## CH$_3$Cl [No. 36], 3 GPa
HSE06+D3 results
remark: without LO-TO splitting
highest zone-center phonon: 3215 cm-1

## CBrN [No. 59], 4 GPa
rVV10 results
remark: without LO-TO splitting
highest zone-center phonon: 2175 cm-1
observed: CBrN (Pmmn) at ambient pressure: highest zone-centre phonon = 2190 cm⁻¹ (polycrystal, 78 K, Raman)

## PbSi$_3$C$_3$Sn [No. 6], (001) biaxial strain, ε = +2%
DFT-r2SCAN results
remark: without LO-TO splitting
highest zone-center phonon: 844 cm-1

## Zr$_4$CuZn [No. 123]
DFT-r2SCAN results
remark: without LO-TO splitting
highest zone-center phonon: 208 cm-1

## LaRu$_2$GeSi [No. 107]
PET-OMat-S (machine-learned potential) results
remark: without LO-TO splitting
highest zone-center phonon: 379 cm-1

## Ga$_2$Al$_3$As$_3$Sb$_2$ [No. 44], (001) biaxial strain, ε = +3%
DFT-HSE06 results
remark: without LO-TO splitting
highest zone-center phonon: 354 cm-1

## Mn2FeNi [Pmm2]
MACE-MPA-0 (machine-learned potential) results
remark: without LO-TO splitting
highest zone-center phonon: 246 cm-1

## Na$_3$Ba$_2$CaP$_2$Sb [No. 38]
DFT-PBEsol results
remark: without LO-TO splitting
highest zone-center phonon: 219 cm-1

## BaTaNbO6 [Cm]
MACE-MPA-0 (machine-learned potential) results
remark: without LO-TO splitting
highest zone-center phonon: 794 cm-1

## HgGaAlS$_3$Se [No. 1], (010) biaxial strain, ε = -1%
DFT-r2SCAN results
remark: without LO-TO splitting
highest zone-center phonon: 447 cm-1

## CrB-type ScSi, uniaxially strained by -2% along [010]
DFT-r2SCAN results
remark: without LO-TO splitting
highest zone-center phonon: 403 cm-1

## CdZn$_2$SeTe$_2$ [No. 156]
DFT-PBEsol results
remark: without LO-TO splitting
highest zone-center phonon: 196 cm-1